{"compound": "Al3PAsSb", "space_group": "P3m1", "method": "PET-MAD-S 1.6 (machine-learned potential)", "incompressibility [GPa]": 64}
{"compound": "BN", "space_group": "P-6m2, #187", "method": "vdW-DF-cx", "incompressibility [GPa]": 152, "experimental value": "BN (zinc blende, F-43m): bulk modulus = 395 GPa (single crystal, 295 K, x-ray diffraction in diamond anvil cell)"}